Calculations on monoclinic MoSnTe4 (P2/m, monoclinic) with optB88-vdW yield a compression modulus of 33 GPa.
With DFT-r2SCAN, we obtain for a two-dimensional (2D) nanosheet of GeSe2 (germanium diselenide) a CBM depth below vacuum of 5.77 eV.
Experiment gives Pt2Si (I4/mmm) at ambient pressure a volume of 15.49 Å³/atom (diffraction). Calculations on hexagonal Pt2Si (diplatinum silicide) (P63/mmc, hexagonal) (at a pressure of 20 GPa) with AM05 yield a cell volume per atom of 13.3 Å³ per atom.
With MACE-MPA-0 (machine-learned potential), we obtain for hexagonal Y2InGaO6 (P-6m2, hexagonal) a cell volume per atom of 13.7 Å³ per atom.